Computed values

formula & symmetry & functional & mean atomic volume [Å3/atom] & lab value \\
\hline
ordered TiGe0.5Si1.5 & C2221, #20 & r2SCAN meta-GGA & 14.4 & - \\
PbCu3O6 (lead copper oxide) & C2/m, #12 & r2SCAN meta-GGA & 12.7 & - \\
CaTi2SnO6 (calcium titanium tin oxide) & Amm2, #38 & r2SCAN meta-GGA & 12.8 & - \\
U2AlC2 (uranium aluminum carbide) & I4/mmm, #139 & r2SCAN+rVV10 & 16.0 & - \\
K4Na2Si6O15 & C2/c, #15 & r2SCAN meta-GGA & 15.0 & volume = 14.72 Å³/atom (150 K, diffraction) \\
PbHfS3 & Pnma & HSE06+D3 & 22.4 & volume = 23.40 Å³/atom (diffraction) \\
VCd7Si8As4P12 & P1, #1 & HSE06 hybrid DFT & 21.7 & - \\
rock-salt ZrC & Fm-3m & DFT (PBEsol) & 12.7 & volume = 12.98 Å³/atom (298 K, diffraction) \\
LiGe26Te27 & Fm-3m & HSEsol & 25.7 & - \\
ordered Cd0.25Zn0.75Ni9O10 & P-1, #2 & HSE06 hybrid DFT & 9.2 & - \\
Cu27Se20 (copper selenide) & P-4, #81 & r2SCAN+rVV10 & 18.1 & - \\
intermetallic Mg5ZrPd6 & Immm, #71 & r2SCAN meta-GGA & 16.3 & - \\
Gd5N & R-3m & r2SCAN+rVV10 & 27.9 & - \\
ordered Mg0.25Cd0.75O & P-43m, #215 & HSE06 hybrid DFT & 15.1 & - \\
La3Si (lanthanum silicide) & P42/n, #86 & DFT (PBEsol) & 29.1 & - \\
ordered Hg0.5Cd0.25Zn0.25S & I-42m, #121 & HSEsol & 23.3 & - \\